Experimentally, BN (hexagonal (h-BN), P63/mmc) has a smallest direct gap of 6.45 eV (film, doped, 300 K, photocurrent excitation spectroscopy).
Task: estimate the PBE0+D4 result for w-BN ([0001] axis strained uniaxially by +1%).
Answer: calculated smallest direct gap 10.70 eV

Q: What does DFT-PBE give for Mg3SnO4 [C2/m] (on the lattice of Mg3ZnO4)?
A: The calculated smallest direct gap is 0.992 eV.

Q: What does PBE0@PBE give for HgF2 [Fm-3m] (at 5 GPa)?
A: The calculated smallest direct gap is 3.732 eV.

Task: estimate the DFT-PBEsol result for Sn3GeSi2N8 [Pm, monoclinic] (+2% (001) biaxial strain, out-of-plane dimension fixed).
Answer: calculated smallest direct gap 0.784 eV

In the lab, ZnS (P63mc) shows a band gap of 3.91 eV (2H, 2 K, gap at Gamma).
Q: What does HSE06@PBE give for wurtzite ZnS?
A: The calculated smallest direct gap is 3.457 eV.

Q: What does GW (G0W0@PBEsol) give for Tl3SbS3 [R3m]?
A: The calculated smallest direct gap is 1.715 eV.

Q: What does r2SCAN+rVV10 give for Al2SeS [P-6m2] (-2.25% biaxial strain in the (0001) plane, other dimensions held)?
A: The calculated smallest direct gap is 2.703 eV.

Task: estimate the DFT (r2SCAN) result for Sn2ZnNa6 [C2/m, monoclinic] (-2.4% (010) biaxial strain, out-of-plane dimension fixed) (remark: doubtful: the gap is so narrow that the bands may be crossed or inverted).
Answer: calculated smallest direct gap 0.698 eV

Q: What does hybrid DFT (HSE06) give for GeBi2SeTe3 [R3m, rhombohedral] (remark: doubtful: the step to a band edge, which was taken from another method's bands, may not hold here)?
A: The calculated smallest direct gap is 0.397 eV.

As measured, unstrained SrSe (NaCl type, Fm-3m) has a smallest direct gap of 4.47 eV (single crystal, 2 K, direct gap at X point).
Task: estimate the PBE0 result for rock salt SrSe ([001] axis strained uniaxially by -2.4%).
Answer: calculated smallest direct gap 4.637 eV

Experimentally, unstrained GaSe (R3m) has a band gap of 2.01 eV (295 K, photoluminescence peak).
Task: estimate the HSEsol result for gamma-GaSe (ε_biax = +1% in the (0001) plane) (remark: doubtful: the step to a band edge, which was taken from another method's bands, may not hold here).
Answer: calculated smallest direct gap 1.155 eV

Q: What does rSCAN give for a freestanding sheet of ordered MoS0.5Se1.5 (+1.5% equibiaxial in-plane strain)?
A: The calculated smallest direct gap is 1.419 eV.

In the lab, unstrained TiBaO3 (tetragonal, P4mm) shows a smallest direct gap of 3.05 eV (single crystal, 298 K, from k^2 extrapolation, optical absorption edge).
Q: What does SCAN give for rhombohedral TiBaO3 (ε_biax = +1.6% in the (10-10) plane)?
A: The calculated smallest direct gap is 3.549 eV.

Q: What does DFT-PBEsol give for antifluorite Li2Te [Fm-3m, cubic] (at 4 GPa)?
A: The calculated smallest direct gap is 3.620 eV.

Task: estimate the hybrid DFT (HSE06) result for TiZr2HfO8 [C222, orthorhombic] (ε_biax = +3% in the (001) plane).
Answer: calculated smallest direct gap 4.606 eV

Experiment gives unstrained SiO2 (P42/mnm) an optical gap of 8.75 eV (single crystal, 290 K, optical absorption threshold).
Task: estimate the PBE0@PBE result for orthorhombic tridymite (SiO2) [C222_1, orthorhombic] (under uniaxial strain of +1% in the [100] direction, other dimensions fixed).
Answer: calculated smallest direct gap 8.107 eV

Q: What does HSE06@PBE give for ordered Hf0.5Zr0.5O2 [Pmmn, orthorhombic] (+2% (001) biaxial strain, out-of-plane dimension fixed)?
A: The calculated smallest direct gap is 6.031 eV.

Q: What does HSE06@PBE give for Sn3Ge3N8 [R3] (-2.4% biaxial strain in the (0001) plane, other dimensions held)?
A: The calculated smallest direct gap is 2.234 eV.

Task: estimate the hybrid DFT (HSE06) result for ScIn2GaO6 [R3] (-2.4% biaxial strain in the (0001) plane).
Answer: calculated smallest direct gap 4.032 eV

Q: What does PBE0@PBE give for HfSnO3 [R-3, rhombohedral] (ε_biax = -1.5% in the (0001) plane)?
A: The calculated smallest direct gap is 4.847 eV.

Q: What does HSE06@PBE give for a freestanding sheet of PbBr2 (+1.2% equibiaxial in-plane strain)?
A: The calculated smallest direct gap is 4.028 eV.

Q: What does HSEsol give for NaLiS2 [P63/mmc]?
A: The calculated smallest direct gap is 2.460 eV.

Q: What does PBE0 give for 2H-Si0.5Ge0.5 (ε_biax = +2.4% in the (10-10) plane)?
A: The calculated smallest direct gap is 1.628 eV.

Q: What does DFT-PBEsol give for SrPbTi2O6 [I-42m]?
A: The calculated smallest direct gap is 1.927 eV.